Computed values

InScN2 [R-3m, rhombohedral] ((0001) plane strained biaxially by +0.5%) was studied in PET-OMAD-S+D3(BJ) (machine-learned potential), where its elastic strain energy equals 0.788 meV atom⁻¹ and its average in-plane stress (tensile positive) equals 2.157 GPa.
Within LDA, TaVGe4 [Pmc21, orthorhombic] is found to have a V/N of 15.6 Å³ per atom.
Within PBE, Gd2SeS [R-3m, rhombohedral] is found to have a Fermi velocity averaged over the Fermi surface of 2.996 10⁵ m/s and a highest spin magnetic moment among all atomic sites of 6.865 Bohr magnetons.
Li2TaNbO6 [C2] (-0.5% biaxial strain in the (100) plane) was studied in PBEsol (remark: doubtful), where its directional harmonic mean hole mass ⟨1/m_h*⟩⁻¹ equals 1.419 mₑ.
Within PBEsol, a two-dimensional (2D) nanosheet of Ga4In2Se3S3 is found to have a directional harmonic mean hole mass ⟨1/m_h*⟩⁻¹ of 2.604 mₑ.
Within r2SCAN, CuZnFeF6 [P42nm] is found to have a highest spin magnetic moment among all atomic sites of 3.940 Bohr magnetons.
GeSi2C3 [P3m1] was studied in GW (G0W0 from PBE), where its calculated band gap E_g equals 1.99 eV.
ZnCd2Te3 [Cmc21, orthorhombic] (biaxially strained by +2% in the (010) plane, cell otherwise fixed) was studied in PBE, where its directional harmonic mean hole mass ⟨1/m_h*⟩⁻¹ equals 0.160 mₑ, its elastic strain energy equals 7.539 meV atom⁻¹ and its average in-plane stress (tensile positive) equals 1.628 GPa.
BaSrO20 [P422] (+2% uniaxial strain along [110], other dimensions held) was studied in LDA, where its density of electronic states g(E) within roughly 0.4 eV on either side of the Fermi level equals 0.606 states/eV per atom.
Within PBEsol, cubic silicon nitride is found to have a crystal density of 4.009 g/cm3, a mean nearest-neighbour distance of 1.807 Å, an a-axis lattice constant of 7.746 Å and an average distance from the Si site to the atoms in its nearest-neighbour shell of 1.855 Å. In experiments on it, the density is 4.012 g/cm³ (γ (cubic spinel), polycrystal) and a = 7.738 Å (spinel-type high-pressure modification).
Within r2SCAN+rVV10, Ni2SSe [P-6m2, hexagonal] is found to have an elastic tensor component C33 of 194.1 GPa and an elastic tensor component C44 of 4.53 GPa.
B2 FeTi was studied in PBE, where its V/N equals 12.9 Å³ per atom. In experiments on it, the volume is 13.18 Å³/atom (diffraction).
PdCoFe2 [P4/mmm, tetragonal] (lattice parameters set to Fe2CoNi values) was studied in PBEsol, where its density of electronic states g(E) within roughly 0.2 eV on either side of the Fermi level equals 1.042 states/eV per atom, its Fermi velocity averaged over the Fermi surface equals 2.792 10⁵ m/s, its spin polarisation near the Fermi level equals -71.79 % and its highest spin magnetic moment among all atomic sites equals 2.666 Bohr magnetons.
Within r2SCAN, Nb2Ti3HfN6 [P4/mmm, tetragonal] is found to have an a-axis lattice constant of 3.084 Å, a cell length c of 13.05 Å, a crystal density of 7.921 g/cm3 and a mean nearest-neighbour distance of 2.124 Å.
titanium aluminide (TiAl) [P-6m2, hexagonal] was studied in optB86b-vdW (remark: without LO-TO splitting), where its highest Γ-point phonon frequency equals 340 cm-1.
Within r2SCAN, PbSi5C6 [P3m1, trigonal] ((10-10) plane strained biaxially by +0.8%) is found to have a calculated direct band gap of 1.061 eV.
SnCdMg2O4 [Pm, monoclinic] (at 4 GPa) was studied in LDA (VWN) (remark: doubtful: the cells may differ in a second way, such as a distortion that only some of them made, so their differences needn't come from the stated change), where its calculated direct band gap equals 1.375 eV.
In4PAsSb2 [Ama2, orthorhombic] was studied in LDA, where its V/N equals 29.7 Å³ per atom.
Within PBE+D3(BJ), Pt3NbS6Se2 [P2/m, monoclinic] ((100) plane strained biaxially by -1%) is found to have a V/N of 18.6 Å³ per atom.
Within SCAN, MoHf3N4 [Cmmm, orthorhombic] is found to have a density of electronic states g(E) within roughly 0.2 eV on either side of the Fermi level of 0.234 states/eV per atom.
Within PBE0@PBE, Pb3F5I [Cmc21] (at 4.5 GPa) is found to have a calculated band gap E_g of 4.72 eV.
NiPdCoFe [Pmmm, orthorhombic] was studied in PBEsol, where its V/N equals 11.8 Å³ per atom.
Sn5MgO6 [Pm, monoclinic] (at 2.5 GPa) was studied in r2SCAN+D3(BJ), where its a-axis lattice constant equals 5.640 Å, its b-axis length equals 3.159 Å, its cell length c equals 11.59 Å, its crystal density equals 5.849 g/cm3 and its mean nearest-neighbour distance equals 2.064 Å.
Cd2AsCl [R-3m, rhombohedral] (at 4 GPa) was studied in PBE, where its V/N equals 22.8 Å³ per atom.
Within LAK, ZrNbBa2O6 [P4/mmm, tetragonal] is found to have a calculated band gap E_g of 0.00 eV.
CoCs3Br5 [I4/mcm, tetragonal] was studied in PBEsol, where its net magnetic moment μ equals 0.33 μB/atom.
Al6P4SbAs [Pm, monoclinic] was studied in GFN1-xTB (tight binding), where its lowest zone-center optical phonon frequency (negative if imaginary) equals 25.22 cm-1.
Within PBEsol, copper(I) phosphide (Cu3P) [P-3m1, trigonal] is found to have an a-axis lattice constant of 3.991 Å, a cell length c of 7.136 Å, a crystal density of 7.476 g/cm3 and a mean nearest-neighbour distance of 2.330 Å. Measurements on Cu3P (P-3m1) find a = 4.092, c = 7.186 Å (diffraction). Measurements on Cu3P (P63cm) find a density of 7.147 g/cm³.
Within MACE-MPA-0 (machine-learned potential), MoWO6 [P4mm, tetragonal] (at 4.5 GPa) is found to have a lowest zone-center optical phonon frequency (negative if imaginary) of -85.76 cm-1.
Within PBEsol, Cu3Au-type InMg3 is found to have a density of electronic states g(E) within roughly 0.2 eV on either side of the Fermi level of 0.410 states/eV per atom.
Within PET-OMat-S (machine-learned potential), Ni2CoFe3 [C2/m, monoclinic] (+2% [001] uniaxial strain) is found to have an elastic strain energy of 2.529 meV atom⁻¹ and a uniaxial stress (tension positive) of 3.371 GPa.
Within rigid-ion Morse (force field), Ti3SrBa2O9 [Pmm2, orthorhombic] (remark: doubtful) is found to have a K_0 of 164 GPa.